Calculated properties

Task: estimate the r2SCAN meta-GGA result for the (310) facet of ThSiO4 (thorium silicate) (No. 141).
Answer: specific surface energy 1.12 J m-2

Q: What does r2SCAN meta-GGA give for Be2Si5O12 (No. 5)?
A: The net magnetic moment μ is 0.00 Bohr magnetons per atom.

Q: What does r2SCAN meta-GGA give for NiGa2Se4 (No. 164)?
A: The atomic volume is 23.3 Å³ per atom.

Task: estimate the a learned potential, on a structure that the potential relaxed and DFT didn't result for Ta2WC3 (P63/mmc).
Answer: equilibrium volume V_0 from ML force field relaxation only (no DFT relaxation) 10.72 Å³ per atom, formation energy from a machine-learning potential on its own relaxed structure without DFT relaxation -0.448 eV atom⁻¹ and MLIP energy above competing phases (MLIP-relaxed structure, no DFT relaxation) 106 meV per atom

Q: What does r2SCAN+rVV10 give for Ba2La8Al2Sb2O3 (No. 123)?
A: The theoretical density is 6.03 g/cm³, the energy relative to competing phases is 17 meV per atom and the total DOS at the Fermi energy is 0.55 per eV per atom.

Q: What does r2SCAN meta-GGA give for Sc5Nb6N12 (No. 166) (remark: the magnetic order is undecided)?
A: The max. atomic moment is 0.14 μB, the saturation magnetisation μ_0M_s is 0.03 T and the abs(P(E_F)) is 60 %.

Task: estimate the HSE06 hybrid DFT result for MgIn2SnSb4 (No. 121).
Answer: calculated direct gap E_g^dir 0.73 eV

Task: estimate the r2SCAN meta-GGA result for Zn2Hf5N4 (P63/mmc).
Answer: compression modulus 187 GPa

Task: estimate the r2SCAN+rVV10 result for NaZn3GaS5 (P212121).
Answer: net magnetic moment μ 0.00 Bohr magnetons per atom

Q: What does r2SCAN meta-GGA give for Na8SnO6 (No. 148)?
A: The theoretical density is 3.50 g/cm³, the energy relative to competing phases is 51 meV per atom and the atomization energy per atom is 3.46 eV atom⁻¹.

Task: estimate the r2SCAN meta-GGA result for Zn3MoN4 (No. 61).
Answer: atomic volume 12.3 Å³ per atom
When Zn3MoN4 (Pmn21) is measured, the volume is 12.33 Å³/atom (295 K, diffraction).

Task: estimate the r2SCAN meta-GGA result for the (10-10) facet of LiLa3SiS7 (No. 173) (another cut).
Answer: specific surface energy 0.69 J m-2

Task: estimate the r2SCAN meta-GGA result for Zn16Sn15TeO48 (No. 146) (substrate: SiC(0001)).
Answer: MCIA on 4H-SiC(0001) (mismatch ≤ 2%) 98 Å²

Task: estimate the r2SCAN meta-GGA result for ZnB4N4 (No. 157) (no spin).
Answer: formation energy -1.10 eV atom⁻¹

Q: What does r2SCAN+rVV10 give for HgV2O6 (mercury(II) metavanadate) (No. 2)?
A: The atomic volume is 12.9 Å³ per atom.
In experiments on HgV2O6 (Pbca), the volume is 11.69 Å³/atom (293 K, diffraction).

Task: estimate the r2SCAN meta-GGA result for Zr6Fe9Al2Si (No. 193).
Answer: mean energy for a set of vacant lattice sites 2.67 eV